Simulation summary

Calculations on Ca₃GeO₅ (space group P4̄3m) with SevenNet-l3i5 (machine-learned potential) yield a cell volume per atom of 15 A^3/atom.

Calculations on LaPtSi (space group I4₁md) with MACE-MPA-0 (machine-learned potential) yield a cell volume per atom of 23 A^3/atom.

Calculations on Cs₃TaS₂Po₂ (space group Fmm2) with revM06 yield a cell volume per atom of 45 A^3/atom.

With r2SCAN-L, we obtain for Cs₃AgTe (space group P6₃/m) (-1.5% [0001] uniaxial strain) a cell volume per atom of 49 A^3/atom.

Calculations on SrRu2GeP (space group I4mm) with MACE-MPA-0 (machine-learned potential) yield a cell volume per atom of 19 A^3/atom.

Calculations on InGaSb₂P₄ (space group Amm2) with HSEsol yield a cell volume per atom of 21 A^3/atom.

Calculations on ordered Ta₀.₈Nb₀.₂N (space group P6̄m2) with r2SCAN+SOC yield a cell volume per atom of 11 A^3/atom.

With HSE12s, we obtain for Ti2V2C3N (space group Cmmm) a cell volume per atom of 9 A^3/atom.

Calculations on delta-Sb₂Te with HSE06+D3(BJ) yield a cell volume per atom of 30 A^3/atom.

With optB88-vdW, we obtain for GePTe₃ (space group R3̄) a cell volume per atom of 30 A^3/atom.

With PBEsol, we obtain for Si₅C₃Ge₂ (space group I4̄m2) a cell volume per atom of 14 A^3/atom.

Calculations on Nb₅Rh (space group P2/m) with SevenNet-l3i5 (machine-learned potential) yield a cell volume per atom of 18 A^3/atom.

With PBEsol, we obtain for ZrIrZnIn (space group F4̄3m) (-1% [110] uniaxial strain) a cell volume per atom of 17 A^3/atom.

Calculations on Fe₂Ni (space group Cmmm) with vdW-DF2 yield a cell volume per atom of 12 A^3/atom.

Calculations on K₂Ba₂BiSb (space group P4̄m2) (ε_biax = -1.5% in the (100) plane) with CHGNet 0.3.0+D3(BJ) (machine-learned potential) yield a cell volume per atom of 46 A^3/atom.

With AM05, we obtain for LiPdGa₂ (space group Fm3̄m) a cell volume per atom of 14 A^3/atom. As measured, LiPdGa2 (Fm-3m) has a volume of 13.87 Å³/atom (diffraction).